Relaxed structures from a DFT study of interstitial Ru in PbZrO3 (Pbam)

They can include metastable forms and reference structures, such as a clean host or a free molecule. Learned potentials proposed many of the starting structures, and made any amorphous part.

A periodic cell (O48Pb16RuZr16, charge -3, atomic moments summing to 0.7 μB), relaxed in r2SCAN with forces of up to 0.18 eV/Å left:
81
Lattice="-5.9157 0 8.2202 5.9157 0 8.2202 0 11.8259 0" pbc="T T T"
O 0.026 3.008 1.819
O -0.281 9.061 1.801
Zr 1.433 4.461 2.005
Zr -1.419 7.409 2.022
Zr -1.505 1.494 2.101
O 0.123 6.062 2.173
Zr 1.547 10.395 2.271
O -0.012 0.023 2.372
O -2.151 1.638 4.087
Pb 1.027 1.606 4.105
O 1.692 4.211 4.1
Pb -1.865 4.434 4.105
Pb 1.744 7.356 4.086
O -1.64 7.788 4.096
O 0.863 9.594 4.094
Pb -1.353 10.256 4.069
O -2.883 5.869 5.709
O 3.101 5.818 5.878
Zr 1.55 10.39 5.917
O -0.031 11.815 5.857
O 0.104 6.042 6.024
Zr -1.49 1.501 6.076
Zr 4.403 1.515 6.155
Zr 1.433 4.469 6.193
Zr -1.423 7.409 6.164
O 2.712 8.658 6.225
Zr -4.353 10.383 6.229
O 3.066 11.78 6.237
O -3.177 8.707 6.341
O -2.869 11.776 6.301
O 0.041 3.009 6.423
O -0.239 9.017 6.41
O -2.869 3.06 6.475
O 3.067 3.068 6.49
Pb -4.681 1.391 8.08
Pb 1.687 7.535 8.113
Pb -1.193 10.461 8.089
O 1.253 10.585 8.117
O -1.186 1.222 8.163
O 4.739 1.213 8.249
Pb -1.723 4.302 8.216
Pb 4.181 4.313 8.195
O -4.171 4.906 8.199
O 1.754 4.913 8.218
O -1.806 7.131 8.201
O 4.124 7.145 8.212
Pb 1.226 1.409 8.321
Pb -4.216 7.509 8.285
Pb 4.706 10.453 8.287
O -4.682 10.608 8.3
O 0.044 3.025 9.916
O 3.025 3.039 9.915
O -2.853 3.064 9.924
O 2.714 8.682 10.096
O -0.201 9.055 10.064
O 3.075 11.735 10.112
Zr 1.422 4.456 10.242
Zr -1.417 7.378 10.223
O -3.223 8.647 10.192
Zr 1.553 10.382 10.182
O -2.827 11.756 10.185
O 0.223 0.224 10.329
Zr -1.514 1.511 10.254
O 0.123 6.048 10.425
O -2.819 5.816 10.543
O 3.044 5.861 10.703
Ru -2.761 0.117 12.322
Pb 1.31 1.311 12.324
O -1.256 1.856 12.315
O 1.636 4.078 12.314
Pb -1.808 4.531 12.318
Pb 1.811 7.364 12.291
O -1.604 7.614 12.315
Pb -1.026 9.99 12.319
O 1.638 10.425 12.318
O 0.118 6.041 14.214
O 0.211 0.216 14.301
Zr 1.423 4.459 14.39
Zr -1.415 7.377 14.405
O -0.193 9.061 14.552
O 0.054 3.016 14.711

A periodic cell (O48Pb16RuZr16, charge -1, atomic moments summing to 0.9 μB), relaxed in r2SCAN with forces of up to 0.16 eV/Å left:
81
Lattice="-5.9157 0 8.2202 5.9157 0 8.2202 0 11.8259 0" pbc="T T T"
O -0.274 9.08 1.815
O 0.062 2.936 1.861
Zr 1.431 4.455 2.031
Zr -1.41 7.399 2.04
Zr 1.509 10.371 2.122
O 0.113 6.04 2.193
O 0 0.05 2.42
Pb 1.766 7.366 4.048
Pb -1.254 10.382 4.011
O -1.815 1.692 4.097
Pb 1.001 1.676 4.11
O 1.681 4.174 4.115
O -1.628 7.782 4.104
O 1.077 9.796 4.103
Pb -1.827 4.451 4.198
O -2.98 5.937 5.739
O 2.971 5.911 5.842
O -0.105 11.784 5.816
O -0.031 5.906 6.01
Zr 1.501 10.363 6.085
O -3.081 0.131 6.228
Zr -1.541 1.47 6.176
Zr 4.415 1.49 6.181
Zr 1.413 4.473 6.198
Zr -1.428 7.412 6.156
Zr -4.366 10.359 6.217
O 2.939 0.03 6.257
O 2.8 8.761 6.345
O 0.15 2.87 6.416
O 3.167 3.135 6.416
O -2.748 3.154 6.436
O -3.078 8.788 6.454
O -0.135 8.941 6.472
O -1.177 1.152 8.207
O 4.788 1.153 8.225
Pb -4.645 1.443 8.214
Pb 4.155 4.389 8.218
O -4.171 4.832 8.211
O 1.782 4.856 8.226
O -1.792 7.069 8.217
O 4.139 7.069 8.226
Pb -4.176 7.458 8.244
Pb 1.711 7.492 8.164
Pb -1.208 10.338 8.192
Pb 4.656 10.411 8.213
O 1.176 10.641 8.175
Pb 1.213 1.474 8.283
Pb -1.721 4.347 8.265
O -4.753 10.664 8.265
O 0.065 2.976 9.945
O 3.025 3.019 9.906
O -2.853 3.039 9.973
O -3.214 8.672 10.125
O 2.703 8.657 10.067
O -0.213 9.044 10.076
Zr -1.415 7.353 10.247
Zr 1.549 10.394 10.229
O 3.103 11.692 10.163
O -2.883 11.769 10.192
Zr -1.489 1.489 10.274
Zr 4.362 1.493 10.263
Zr 1.43 4.437 10.283
O 0.114 6.02 10.426
O 0.184 0.154 10.487
O -2.873 5.849 10.59
O 3.036 5.863 10.695
Pb 1.836 7.396 12.222
Ru -2.836 0.116 12.333
O -1.334 1.825 12.335
O 1.657 4.044 12.325
O -1.628 7.648 12.324
O 1.587 10.199 12.328
Pb -1.814 4.494 12.397
Pb -1.004 10.052 12.357
Pb 1.28 1.378 12.475
O 0.023 11.819 14.117
O -0.048 5.86 14.24
Zr 1.423 4.455 14.393
Zr -1.43 7.366 14.408
O -0.114 8.955 14.547
O 0.242 2.791 14.595

A periodic cell (O48Pb16RuZr16, charge -1, atomic moments summing to 1 μB), relaxed in r2SCAN with forces of up to 0.12 eV/Å left:
81
Lattice="-5.9157 0 8.2202 5.9157 0 8.2202 0 11.8259 0" pbc="T T T"
O 0.148 2.862 1.833
O -0.174 8.982 1.78
Zr 1.418 4.477 2.028
Zr -1.425 7.4 2.053
O -0.01 5.926 2.206
O -0.078 11.806 2.378
Ru 2.955 0.008 4.108
O -1.691 1.693 4.108
Pb 0.99 1.727 4.105
O 1.663 4.174 4.108
Pb -1.845 4.449 4.104
Pb 1.8 7.369 4.125
O -1.652 7.795 4.109
O 1.224 9.931 4.107
Pb -1.223 10.441 4.11
O -2.956 5.917 5.734
O 2.963 5.913 5.837
O -0.074 11.81 5.84
O 0.007 5.94 6.008
Zr 4.412 1.483 6.144
Zr 1.496 10.36 6.144
O -2.958 0.005 6.242
Zr -1.558 1.474 6.191
Zr 1.421 4.473 6.188
Zr -1.425 7.399 6.165
Zr -4.364 10.367 6.191
O 2.957 0.004 6.259
O 0.141 2.868 6.385
O 3.133 3.098 6.401
O 2.761 8.727 6.384
O -0.184 8.99 6.433
O -2.793 3.108 6.456
O -3.136 8.726 6.454
O -1.15 1.157 8.234
O 4.768 1.154 8.204
Pb -4.686 1.48 8.21
Pb 1.231 1.479 8.22
Pb -1.737 4.37 8.245
Pb 4.179 4.371 8.186
O -4.141 4.811 8.213
O 1.772 4.814 8.225
O -1.777 7.028 8.212
O 4.135 7.032 8.224
Pb 1.732 7.471 8.192
Pb -1.236 10.363 8.218
Pb 4.681 10.362 8.226
O -4.773 10.686 8.232
O 1.146 10.682 8.203
Pb -4.184 7.471 8.251
O 0.179 2.852 10.003
O 3.13 3.116 9.982
O -3.138 8.744 10.037
O 2.788 8.732 9.982
O -2.768 3.114 10.051
O -0.147 8.974 10.053
O -2.962 0.012 10.176
O 2.954 0.01 10.195
Zr 4.359 1.474 10.245
Zr -1.426 7.369 10.249
Zr 1.553 10.367 10.246
Zr -1.501 1.482 10.293
Zr 1.419 4.442 10.272
Zr -4.417 10.359 10.292
O -0.012 5.902 10.43
O 0.07 0.031 10.597
O -2.968 5.928 10.599
O 2.951 5.924 10.703
Pb 1.219 1.4 12.327
O -1.228 1.912 12.329
O 1.646 4.046 12.329
Pb -1.806 4.476 12.313
Pb 1.839 7.395 12.333
O -1.67 7.668 12.329
Pb -0.995 10.115 12.331
O 1.686 10.149 12.329
O 0.073 0.035 14.059
O 0.004 5.915 14.23
Zr 1.42 4.441 14.384
Zr -1.423 7.365 14.409
O -0.154 8.98 14.604
O 0.169 2.859 14.658

A periodic cell (O96Pb32RuZr32, charge +2), relaxed in r2SCAN:
161
Lattice="0 11.8259 -8.2202 0 -11.8259 -8.2202 -11.8314 0 -8.2202" pbc="T T T"
O -8.855 -0.003 -22.381
O -11.746 0.068 -22.265
O -10.565 -1.833 -20.551
O -10.192 4.072 -20.551
Pb -10.549 1.329 -20.542
O -5.919 0.003 -18.896
O -11.748 0.067 -18.836
O -8.863 0.002 -18.727
Zr -10.415 -7.374 -18.498
Zr -7.437 1.483 -18.511
Zr -10.414 4.452 -18.515
Zr -10.275 -1.452 -18.444
O -9.063 -3.093 -18.258
O -5.722 2.819 -18.263
O -8.698 3.088 -18.252
O -11.641 -9.001 -18.238
O -6.109 -2.823 -18.24
O -11.678 2.85 -18.224
O -4.762 -1.108 -16.472
Pb -7.682 4.402 -16.462
Pb -10.067 7.427 -16.459
Pb -10.613 -10.277 -16.448
Pb -7.682 -7.426 -16.422
O -10.048 -7.041 -16.439
O -7.698 -4.782 -16.438
Pb -10.066 -4.401 -16.419
Pb -7.134 -1.55 -16.447
O -10.643 -1.157 -16.432
O -7.106 1.157 -16.449
Pb -4.663 1.513 -16.44
Pb -10.615 1.55 -16.433
O -10.05 4.784 -16.443
O -7.701 7.043 -16.442
O -11.681 -8.971 -14.665
O -3.163 -3.089 -14.672
O -6.071 -2.847 -14.655
O -2.752 3.091 -14.671
O -8.696 -8.737 -14.63
O -9.051 -3.087 -14.629
O -11.639 2.824 -14.641
O -8.685 3.093 -14.623
O -9.064 8.734 -14.622
O -0.248 -2.746 -14.522
O -2.956 0 -14.459
O -5.67 2.749 -14.527
Zr -7.436 -10.342 -14.371
Zr -10.413 -7.375 -14.366
Zr -4.492 -7.387 -14.373
Zr -7.334 -4.451 -14.365
Zr -10.312 -1.482 -14.369
Zr -4.431 -1.482 -14.43
Zr -7.474 1.452 -14.437
Zr -1.482 1.484 -14.428
Zr -10.415 4.452 -14.383
Zr -4.474 4.457 -14.421
Zr -7.333 7.375 -14.383
Zr -10.274 10.378 -14.437
O -5.907 -5.915 -14.215
O -8.886 -0.001 -14.154
O -5.909 5.899 -14.238
O -8.873 -5.913 -14.025
O -2.961 -5.874 -13.956
O -5.999 -0.064 -14.044
O -11.83 -0.002 -13.984
O -8.874 5.913 -14.004
O -2.954 5.875 -13.955
Pb -4.74 -10.364 -12.33
O -7.247 -9.954 -12.332
O -4.268 -7.754 -12.33
Pb -7.707 -7.373 -12.329
Pb -1.781 -7.394 -12.331
Pb -10.041 -4.454 -12.332
Pb -4.107 -4.454 -12.329
O -7.556 -4.071 -12.33
O -1.614 -3.989 -12.33
O -10.503 -1.871 -12.329
Pb -0.963 -1.731 -12.333
O -4.366 -1.647 -12.331
Pb -7.197 -1.329 -12.337
Ru -2.959 0.001 -12.33
Pb -10.653 1.456 -12.329
O -1.552 1.649 -12.329
Pb -4.955 1.732 -12.328
O -7.184 1.834 -12.33
O -4.303 3.991 -12.331
O -10.212 4.097 -12.33
Pb -7.726 4.475 -12.33
Pb -1.81 4.455 -12.332
Pb -10.022 7.351 -12.331
Pb -4.135 7.395 -12.329
O -7.535 7.73 -12.331
O -4.594 9.978 -12.33
Pb -7.096 10.371 -12.331
O -2.962 -5.875 -10.706
O -8.873 5.912 -10.656
O -2.954 5.875 -10.705
O -8.874 -5.914 -10.636
O -6.001 -0.065 -10.616
O -8.894 0.004 -10.499
O -5.907 -5.914 -10.446
O -0.006 -5.897 -10.425
O -5.91 5.898 -10.423
O -0.008 5.917 -10.449
Zr -1.531 -10.357 -10.291
Zr -4.493 -7.387 -10.286
Zr -7.336 -4.45 -10.295
Zr -10.313 -1.483 -10.289
Zr -7.333 7.375 -10.278
Zr -1.425 7.388 -10.288
Zr -4.388 10.358 -10.29
Zr -1.443 -4.456 -10.24
Zr -4.435 -1.483 -10.232
O -2.961 0.001 -10.201
Zr -7.475 1.449 -10.224
Zr -1.486 1.483 -10.23
Zr -4.474 4.457 -10.24
O -0.247 -2.748 -10.134
O -5.67 2.748 -10.137
O -2.754 -8.717 -10.033
O -9.054 -3.089 -10.03
O -3.166 -3.09 -9.992
O -6.069 -2.852 -9.999
O -8.685 3.093 -10.038
O -2.754 3.089 -9.988
O -3.165 8.717 -10.035
O -0.199 9.009 -10.047
O -1.155 -10.72 -8.253
Pb -1.712 -7.457 -8.221
O -4.14 -7.05 -8.228
O -1.777 -4.774 -8.212
Pb -4.204 -4.367 -8.22
Pb -7.136 -1.548 -8.213
Pb -1.254 -1.512 -8.221
O -10.646 -1.158 -8.228
O -4.763 -1.106 -8.188
O -1.155 1.109 -8.188
O -7.103 1.157 -8.212
Pb -4.665 1.514 -8.221
Pb -1.71 4.366 -8.219
O -4.138 4.777 -8.212
O -1.779 7.05 -8.229
Pb -4.207 7.46 -8.221
Pb -1.254 10.313 -8.22
O -3.162 -3.107 -6.407
O -6.108 -2.823 -6.422
O -0.196 -2.818 -6.397
O -5.718 2.818 -6.394
O -2.752 3.11 -6.406
Zr -1.423 -4.438 -6.154
Zr -1.443 7.37 -6.201
Zr -4.386 -1.468 -6.149
Zr -1.53 1.469 -6.15
O -0.008 -5.909 -5.992
O -2.959 0.002 -6.021
O -0.005 5.93 -6.016
O -5.917 0.003 -5.764
O -1.649 -4.071 -4.111
Pb -1.178 -1.463 -4.11
O -1.323 1.849 -4.11
O 0 -0.003 -2.456
O -2.959 0 -2.199

A periodic cell (O96Pb32RuZr32, charge +4, atomic moments summing to 1.9 μB), relaxed in r2SCAN:
161
Lattice="0 11.8259 -8.2202 0 -11.8259 -8.2202 -11.8314 0 -8.2202" pbc="T T T"
O -8.849 -0.072 -22.475
O -10.538 -1.851 -20.544
O -10.203 4.069 -20.546
Pb -10.627 1.453 -20.379
O -9.013 0.075 -18.648
O -5.865 0.089 -18.588
Zr -10.403 -7.378 -18.493
Zr -10.322 -1.514 -18.483
Zr -7.542 1.451 -18.493
Zr -10.396 4.445 -18.491
O -3.099 0.107 -18.425
O -6.109 -2.816 -18.286
O -11.576 2.746 -18.317
O -5.726 2.82 -18.287
O -8.64 3.153 -18.31
O -11.655 -9.012 -18.231
O -9.027 -3.044 -18.195
Pb -4.66 1.272 -17.078
Pb -10.572 -10.339 -16.498
Pb -7.137 -1.5 -16.497
Pb -7.661 -7.434 -16.416
O -10 -7.041 -16.433
O -7.697 -4.796 -16.433
Pb -10.105 -4.431 -16.447
O -4.712 -1.261 -16.446
O -10.687 -1.12 -16.429
O -1.121 1.1 -16.426
O -7.235 1.256 -16.436
Pb -10.607 1.484 -16.4
Pb -7.642 4.331 -16.438
O -10.029 4.728 -16.437
O -7.665 7.063 -16.438
Pb -10.095 7.423 -16.443
O -11.694 -8.94 -14.677
O -8.698 -8.735 -14.613
O -9.1 -3.128 -14.612
O -3.142 -3.126 -14.598
O -6.158 -2.777 -14.602
O -11.628 2.791 -14.578
O -2.913 2.923 -14.608
O -8.646 3.124 -14.569
O -9.081 8.724 -14.647
O -5.716 2.844 -14.541
Zr -7.51 -10.377 -14.379
Zr -10.382 -7.372 -14.366
Zr -4.5 -7.366 -14.367
Zr -7.36 -4.463 -14.384
Zr -4.451 -1.621 -14.399
Zr -10.305 -1.501 -14.385
Zr -7.524 1.426 -14.37
Ru -4.378 1.484 -14.438
Zr -1.33 1.501 -14.37
Zr -10.4 4.427 -14.377
Zr -7.374 7.358 -14.39
Zr -10.319 10.331 -14.39
O -11.735 -5.837 -14.269
O -3.045 0.08 -14.315
Zr -4.443 4.587 -14.34
O -5.873 -5.861 -14.214
O -8.911 -0.009 -14.231
O -5.842 0.084 -14.2
O -5.903 5.95 -14.203
O -8.831 -5.934 -13.977
O -2.954 -5.919 -13.993
O -0.032 -0.04 -13.995
O -8.882 5.927 -13.997
O -2.904 5.879 -14.024
Pb -4.806 -10.289 -12.472
Pb -7.113 10.229 -12.49
Pb -1.791 -7.412 -12.381
Pb -10.047 -4.456 -12.353
Pb -10.692 1.454 -12.35
Pb -10.064 7.333 -12.365
O -7.247 -10.076 -12.324
O -4.268 -7.739 -12.309
Pb -7.704 -7.401 -12.296
Pb -4.114 -4.516 -12.325
O -1.59 -4.115 -12.324
O -7.553 -4.033 -12.327
O -10.545 -1.853 -12.326
O -4.644 -1.795 -12.344
Pb -1.141 -1.53 -12.317
O -7.288 1.797 -12.315
O -1.312 1.843 -12.324
O -10.201 4.08 -12.317
O -4.275 4.12 -12.309
Pb -7.722 4.376 -12.324
Pb -4.065 7.437 -12.347
O -7.591 7.81 -12.332
O -4.628 10.067 -12.331
Pb -7.098 -1.582 -12.229
Pb -1.76 4.384 -12.169
Pb -4.702 1.528 -11.762
O -8.882 -5.894 -10.655
O -0.089 -0.055 -10.651
O -8.912 5.954 -10.659
O -2.955 -5.93 -10.617
O -5.944 0.019 -10.615
O -2.982 5.937 -10.613
O -3.147 0.175 -10.494
O -5.922 -5.911 -10.445
O -8.944 0.009 -10.378
O -0.042 5.845 -10.411
O -5.954 5.905 -10.397
Zr -1.5 -10.366 -10.26
Zr -4.49 -7.35 -10.258
O -0.029 -5.956 -10.347
Zr -7.356 -4.459 -10.271
Zr -1.411 -4.462 -10.281
Zr -10.341 -1.507 -10.267
Zr -4.395 -1.517 -10.279
Zr -7.544 1.441 -10.279
Zr -1.516 1.463 -10.256
Zr -4.489 4.53 -10.268
Zr -7.375 7.379 -10.28
Zr -1.399 7.366 -10.265
Zr -4.402 10.246 -10.296
O -3.124 -3.068 -10.068
O -6.155 -2.755 -10.125
O -5.615 2.729 -10.136
O -2.714 3.146 -10.131
O -3.12 8.715 -10.075
O -9.054 -3.076 -10.012
O -0.184 -2.837 -10.019
O -8.651 3.136 -10.045
O -0.166 8.963 -9.968
O -2.839 -8.798 -9.924
Pb -1.754 -7.429 -8.282
O -4.145 -6.995 -8.192
O -1.806 -4.76 -8.213
Pb -4.149 -4.386 -8.225
Pb -7.171 -1.519 -8.2
Pb -1.218 -1.535 -8.213
O -4.737 -1.213 -8.234
O -10.68 -1.11 -8.214
O -7.119 1.205 -8.226
O -1.194 1.172 -8.218
Pb -1.737 4.382 -8.189
O -4.133 4.749 -8.207
O -1.797 7.011 -8.212
Pb -4.155 7.381 -8.23
Pb -1.228 10.308 -8.222
Pb -4.748 1.447 -8.082
O -0.249 -2.768 -6.39
O -2.762 3.11 -6.355
O -0.193 8.991 -6.418
O -3.192 -3.141 -6.337
O -6.201 -2.743 -6.303
O -5.723 2.811 -6.305
Zr -1.391 -4.469 -6.16
Zr -4.375 -1.468 -6.18
Zr -1.539 1.468 -6.151
Zr -1.403 7.36 -6.159
O -2.96 -0.006 -6.055
O 0.001 5.883 -6.027
O -5.881 0.048 -5.923
O -0.013 -0.001 -5.772
Pb -1.152 -1.491 -4.18
O -1.603 -4.108 -4.104
O -1.368 1.821 -4.086
O -0.063 -0.043 -2.423

A periodic cell (O96Pb32RuZr32), relaxed in r2SCAN with forces of up to 0.11 eV/Å left:
161
Lattice="0 11.8259 -8.2202 0 -11.8259 -8.2202 -11.8314 0 -8.2202" pbc="T T T"
O -8.825 -0.009 -22.484
O -11.741 0.03 -22.274
O -10.212 -1.752 -20.551
Pb -10.599 1.314 -20.551
O -10.18 4.073 -20.55
O -5.894 0.015 -18.901
O -11.741 0.031 -18.827
O -11.824 5.92 -18.662
O -8.824 -0.01 -18.617
Zr -10.411 -7.394 -18.486
Zr -10.247 -1.471 -18.473
Zr -7.425 1.486 -18.502
Zr -10.413 4.439 -18.511
O -6.113 -2.807 -18.267
O -11.679 2.839 -18.257
O -9.044 -3.109 -18.203
O -5.722 2.823 -18.242
O -8.693 3.089 -18.248
O -4.763 -1.122 -16.468
O -7.095 1.13 -16.45
Pb -7.665 4.396 -16.464
Pb -10.075 7.426 -16.463
Pb -10.605 -10.329 -16.435
Pb -7.665 -7.431 -16.418
O -10.063 -7.036 -16.435
O -7.678 -4.793 -16.436
Pb -10.075 -4.4 -16.416
Pb -7.136 -1.503 -16.433
O -10.647 -1.131 -16.43
Pb -10.605 1.496 -16.447
Pb -4.69 1.513 -16.418
O -10.063 4.789 -16.445
O -7.678 7.032 -16.444
O -3.123 -3.076 -14.653
O -8.695 3.11 -14.674
O -2.78 3.078 -14.651
O -9.04 8.719 -14.679
O -11.675 -8.989 -14.623
O -8.689 -8.735 -14.632
O -9.047 -3.09 -14.635
O -6.061 -2.846 -14.627
O -11.627 2.801 -14.611
O -5.752 2.84 -14.612
O -2.958 0.002 -14.478
Zr -7.425 -10.34 -14.379
Zr -10.412 -7.387 -14.37
Zr -4.491 -7.384 -14.379
Zr -7.329 -4.444 -14.371
Zr -10.316 -1.489 -14.379
Zr -4.406 -1.475 -14.417
Zr -7.496 1.466 -14.408
Zr -1.504 1.472 -14.417
Zr -10.411 4.432 -14.394
Zr -4.492 4.468 -14.411
Zr -7.331 7.391 -14.394
Zr -10.246 10.355 -14.408
O -8.922 0.01 -14.266
O -11.825 -5.908 -14.219
O -5.92 -5.926 -14.224
O -5.895 5.936 -14.243
O -6.005 -0.037 -14.056
O -8.872 -5.914 -14.012
O -2.979 -5.896 -13.999
O -8.873 5.914 -13.983
O -2.934 5.896 -13.999
Pb -4.731 -10.388 -12.331
O -7.247 -9.971 -12.331
O -4.271 -7.746 -12.33
Pb -7.709 -7.371 -12.331
Pb -1.784 -7.392 -12.331
Pb -10.033 -4.465 -12.33
Pb -4.081 -4.483 -12.329
O -7.56 -4.077 -12.33
O -1.661 -4.146 -12.33
O -10.495 -1.86 -12.33
Pb -0.978 -1.733 -12.33
O -4.414 -1.648 -12.33
Pb -7.142 -1.318 -12.329
Ru -2.954 -0.005 -12.33
Pb -10.63 1.46 -12.33
O -1.503 1.645 -12.33
O -7.527 1.75 -12.33
Pb -4.934 1.735 -12.33
O -10.18 4.06 -12.33
O -4.25 4.144 -12.33
Pb -7.751 4.445 -12.332
Pb -1.828 4.476 -12.331
Pb -9.992 7.375 -12.329
Pb -4.127 7.391 -12.329
O -7.562 7.764 -12.33
O -4.559 9.973 -12.33
Pb -7.11 10.364 -12.33
O -2.978 -5.897 -10.662
O -8.872 5.912 -10.677
O -2.934 5.895 -10.662
O -8.871 -5.915 -10.648
O -6.004 -0.036 -10.605
O -5.918 -5.924 -10.436
O -0.017 -5.941 -10.418
O -8.921 0.008 -10.394
O -5.895 5.937 -10.418
Zr -1.527 -10.36 -10.288
Zr -4.491 -7.384 -10.282
Zr -1.418 -4.472 -10.251
Zr -7.33 -4.444 -10.289
Zr -10.317 -1.489 -10.281
Zr -7.496 1.466 -10.253
Zr -7.331 7.391 -10.267
Zr -1.419 7.381 -10.281
Zr -4.384 10.358 -10.288
Zr -4.407 -1.475 -10.243
O -2.958 0 -10.182
Zr -1.505 1.472 -10.244
Zr -4.493 4.468 -10.25
O -2.758 -8.723 -10.021
O -9.05 -3.093 -10.026
O -3.127 -3.079 -10.009
O -6.065 -2.844 -10.034
O -0.156 -2.846 -10.047
O -11.629 2.803 -10.05
O -5.755 2.841 -10.048
O -8.699 3.106 -9.984
O -2.784 3.075 -10.008
O -3.154 8.721 -10.023
O -0.19 9 -10.02
O -1.147 -10.705 -8.247
Pb -1.732 -7.457 -8.213
O -4.132 -7.032 -8.224
O -1.778 -4.797 -8.217
Pb -4.179 -4.37 -8.228
Pb -7.137 -1.502 -8.227
Pb -1.219 -1.517 -8.241
O -10.647 -1.13 -8.23
O -4.763 -1.123 -8.193
O -7.095 1.13 -8.21
O -1.147 1.12 -8.193
Pb -4.691 1.512 -8.244
Pb -1.732 4.369 -8.229
O -4.132 4.794 -8.216
O -1.778 7.029 -8.223
Pb -4.179 7.456 -8.211
Pb -1.218 10.309 -8.198
O -3.151 -3.103 -6.418
O -6.11 -2.808 -6.393
O -0.187 -2.828 -6.42
O -5.719 2.821 -6.418
O -2.755 3.105 -6.419
O -0.153 8.979 -6.394
Zr -1.419 -4.445 -6.159
Zr -4.383 -1.468 -6.152
Zr -1.527 1.465 -6.153
Zr -1.417 7.354 -6.189
O -2.958 0.002 -6.008
O -0.018 5.884 -6.022
O -5.894 0.014 -5.76
O -0.02 -0.02 -5.758
O -1.641 -4.083 -4.11
Pb -1.18 -1.442 -4.11
O -1.353 1.853 -4.11
O -0.02 -0.019 -2.461
O -2.958 0 -2.213
